C2H3AgN4 (C2/c): calculated and measured properties

Volume
- calculated, r2SCAN+rVV10: 10.01 Å³/atom
- measured: 10.69 Å³/atom (296 K, diffraction)
- measured: 10.51 Å³/atom (298 K, diffraction)